DFT results

Formula & Space group & Case & Theory & Remark & Result & measured \\
\hline
Ni$_6$BSi$_2$ & P-62m, #189 & - & OFR2 & - & atomic volume 10.0 A^3/atom & volume 10.38 Å³/atom (diffraction) \\
Sn$_3$HfS$_8$ & P2, #3 & - & PET-OMAD-S (machine-learned potential) & - & G$_{Hill}$ 26.34 GPa; Young's modulus (Voigt–Reuss–Hill average) 70.68 GPa; highest Γ-point phonon frequency of the simulation cell 350.9 cm-1; SnS$_2$–HfS$_2$ mixing energy (Pbcn endmembers as reference) 5.523 meV per atom; Poisson's ratio (Hill) 0.342; v$_L$ (polycrystal) 4.677 km s⁻¹ & - \\
CdPb$_2$I$_6$ & P-31m, #162 & at 3 GPa & PBEsol+D3 & - & atomic volume 33.8 A^3/atom & - \\
SnHgAg$_2$S$_3$Se & Cm, #8 & -1% strain applied along the [010] axis & PBEsol & without LO-TO splitting & ω$_{max}$(Γ) 323 cm-1 & - \\